DFT results

Task: estimate the PET-OMat-S (machine-learned potential) result for hexagonal SiO2 (silicon dioxide) in P6322, hexagonal (+2.25% [11-20]/[1-100] shear strain).
Answer: strain-induced change in total energy 0.617 meV/atom and shearing stress (τ) 0.718 GPa

Task: estimate the DFT-PBEsol result for tetragonal PdCuGa4 intermetallic in P4/mmm, tetragonal.
Answer: formation energy from the elements -0.3 eV/atom

Task: estimate the AM05 result for SnO2 in Pmn21 (remark: doubtful: it relaxed to a cell whose proportions differ from the given one's by over 8%).
Answer: V/N 11 Å³/atom
As measured, SnO2 (P42/mnm) has a volume of 11.91 Å³/atom (diffraction).

Q: What does r2SCAN+rVV10 give for triclinic LuBr2Cl in P1, triclinic?
A: The ρ is 4.915 g/cm3, the average nearest-neighbor distance is 2.660 angstrom, the unit-cell edge length a is 6.760 angstrom, the lattice constant b is 6.819 angstrom, the c is 7.369 angstrom and the mean distance d_avg of the 6 nearest atoms from the Lu site is 2.687 angstrom.